Calculated properties

Measurements on Ni2Sc (Fd-3m) find a = 6.906 Å (diffraction). With PBEsol, we obtain for cubic Laves phase Ni2Sc an a of 6.811 Å, a ρ of 6.824 g/cm^3 and an avg. NN distance rNN of 2.547 Å. In experiments on unstrained SrRuO3 (orthorhombic, Pnma), the density is 6.484 g/cm³. With PBEsol, we obtain for tetragonal monostrontium ruthenate (space group I4/mcm, No. 140) ((001) biaxial strain, ε = +0.5%) an a of 5.509 Å, a lattice parameter c of 7.872 Å, a ρ of 6.581 g/cm^3, an avg. NN distance rNN of 2.085 Å, a minimum first-shell coordination distance d_min of O of 1.968 Å and a first-shell O bond distance (max.) of 1.980 Å. Calculations on cubic CSn7 (space group P-43m, No. 215) ((001) biaxial strain, ε = -4.5%) with GFN1-xTB (tight binding) yield an average volume per atom of 27.8 Å^3/atom. With r2SCAN, we obtain for trigonal Ag2Ga3 (space group P-3m1, No. 164) an E_f of 0.12 eV atom⁻¹.